Computed values

Within GGA-PBEsol, In2GaAl2P5 [I-4m2] is found to have a volume per atom of 22 Å³ per atom. tetragonal ordered WGe0.25Si1.75 [P4mm, #99] was studied in HSE, where its DOS near EF (about ±0.4 eV) equals 0.072 states/eV per atom. Within DFT-LDA, triclinic Li2MgPbSe3S [P1, #1] (remark: doubtful) is found to have an effective mass of electrons of 0.26 m0. cubic Ir2CuAl [Fm-3m, #225] was studied in MACE-MPA-0 (machine-learned potential), where its lowest optical-branch frequency at the BZ center (negative for an imaginary mode) equals 128.7 cm-1. Within GGA-PBEsol, monoclinic Y5C [C2/m, #12] is found to have an a-axis lattice constant of 6.114 angstrom, a cell parameter along the b axis of 3.529 angstrom, a unit-cell edge length c of 15.04 angstrom, a density ρ of 4.716 g/cm3, a mean NN distance of 2.966 angstrom and a mean C–neighbor distance (6 nearest neighbors) of 2.441 angstrom. monoclinic InAlPSb [Cm, #8] was studied in MGGAC (remark: doubtful), where its hole eff. mass (directional harmonic avg.) equals 0.284 m0. chalcopyrite magnesium silicon arsenide [I-42d, #122] (-1.5% biaxial strain in the (001) plane) was studied in GGA-PBEsol, where its volume per atom equals 23 Å³ per atom. hexagonal Ti4InC2P [P-6m2, #187] was studied in GGA-PBEsol, where its computed band-gap energy equals 0.0 eV. Within HSE, TaV2MoO6 [R3] (at 2.5 GPa) (remark: doubtful) is found to have a computed band-gap energy of 2.0 eV. Within DFT-LDA, rhombohedral Ag2PbSnCl6 [R3, #146] (remark: doubtful) is found to have a hole eff. mass (directional harmonic avg.) of 1.519 m0. monoclinic KLaSn2O6 [C2/m, #12] was studied in r²SCAN (remark: doubtful), where its hole eff. mass (directional harmonic avg.) equals 4.852 m0. Within GGA-PBEsol, trigonal CsRbSeF6 [P3m1, #156] is found to have a computed Eg (direct) of 4.470 eV. orthorhombic ordered InAs0.75Sb0.25 [Amm2, #38] was studied in r²SCAN, where its volume per atom equals 30 Å³ per atom. Pt2IrCu3 [P4/mmm] was studied in r2SCAN+D3(BJ), where its E_form equals 0.0 eV/atom. tetragonal W2Pt3 [I4/mmm, #139] was studied in GGA-PBEsol, where its elastic modulus C33 equals 471.6 GPa, its elastic modulus C44 equals 136.2 GPa, its ν_VRH equals 0.305, its longitudinal wave velocity of the polycrystalline aggregate equals 4.816 km/s, its shear sound speed (polycrystalline) equals 2.549 km/s and its Debye temperature (elastic) equals 343.3 K. monoclinic ordered Al1.5Ga0.5O3 [Pc, #7] (-1% uniaxial strain along [010]) was studied in r²SCAN, where its volume per atom equals 9 Å³ per atom. rhombohedral CaZnAl2 [R-3m, #166] was studied in AM05, where its E_form equals -0.1 eV/atom. Within GGA-PBEsol, tetragonal SrSiAs2 [I-42d, #122] is found to have an E_form of -0.6 eV/atom. Within r2SCAN+SOC, orthorhombic Ca4Au4Bi3As [Imm2, #44] is found to have a DOS near EF (about ±0.4 eV) of 0.170 states/eV per atom. Within GGA-PBEsol, orthorhombic ordered Mg0.5Hg0.5O [Pmmn, #59] is found to have an E_form of -1.4 eV/atom. Within LAK, tetragonal ZrCdIn2 [P4/mmm, #123] is found to have a DOS near EF (about ±0.2 eV) of 0.259 states/eV per atom. In the lab, unstrained Si (4-layer polytype, P63/mmc) shows a band gap of 1.2 eV (optical transmission). 2H-elemental silicon (+3% biaxial strain in the (10-10) plane) was studied in B3LYP, where its computed band-gap energy equals 1.3 eV. chalcopyrite BeSnP2 was studied in GGA-PBEsol (remark: without LO-TO splitting), where its maximum zone-center phonon frequency (no LO-TO splitting) equals 593 cm-1. cubic YLu3Al4 [Im-3m, #229] was studied in r²SCAN, where its density ρ equals 6.862 g/cm3, its mean NN distance equals 3.050 angstrom, its a-axis lattice constant equals 7.043 angstrom, its mean Y–neighbor distance (8 nearest neighbors) equals 3.050 angstrom and its mean Lu–neighbor distance (8 nearest neighbors) equals 3.050 angstrom. hexagonal TaNiAs [P6_3/mmc, #194] was studied in r²SCAN, where its E_form equals -0.3 eV/atom. Cs2PbZn2S4 [C2/m] was studied in GGA-PBEsol, where its volume per atom equals 27 Å³ per atom. trigonal Cd5HgS4Se2 [P-3m1, #164] was studied in r2SCAN+SOC, where its E_form equals -0.6 eV/atom. orthorhombic SrRuFeGe2 [F222, #22] was studied in HSE, where its volume per atom equals 19 Å³ per atom. Within GGA-PBEsol, trigonal HfZr2SiC4 [P3m1, #156] (+0.75% biaxial strain in the (11-20) plane) is found to have a volume per atom of 15 Å³ per atom. Within GGA-PBEsol, CrFe4Cu [F-43m] (remark: doubtful) is found to have an elastic modulus C44 of 109.5 GPa, a largest on-site spin moment of 2.181 Bohr magnetons, a ν_VRH of 0.257, a longitudinal wave velocity of the polycrystalline aggregate of 6.119 km/s, a shear sound speed (polycrystalline) of 3.500 km/s and a Debye temperature (elastic) of 515.9 K. Within OFR2, cubic BaY2O4 (barium yttrium oxide) [Fd-3m, #227] (+2.25% biaxial strain in the (110) plane) is found to have a computed band-gap energy of 3.3 eV. rhombohedral B6P (boron subphosphide) [R-3m, #166] (at 5 GPa) was studied in DFT-LDA, where its effective mass of electrons equals 0.38 m0.